DFT results

formula & symmetry & case & theory & result & lab value \\
\hline
Mo1 Pd1 Ti2 & P4/mmm & - & r2SCAN & bulk modulus B 173 GPa & - \\
D022 VAl$_{3}$ & I4/mmm & - & r2SCAN & E$_{f}$ -0.34 eV per atom & formation enthalpy -111 kJ/mol (at 298 K, by calorimetry) \\
As1 Cd1 K4 P1 & R3m & in the unit cell of K$_{4}$ZnAsP & LDA & theoretical E$_{g}$^dir 0.850 eV & - \\
SiCl3 & R-3 & - & rev-vdW-DF2 & directionally averaged hole effective mass (harmonic mean) 2.396 m₀ & - \\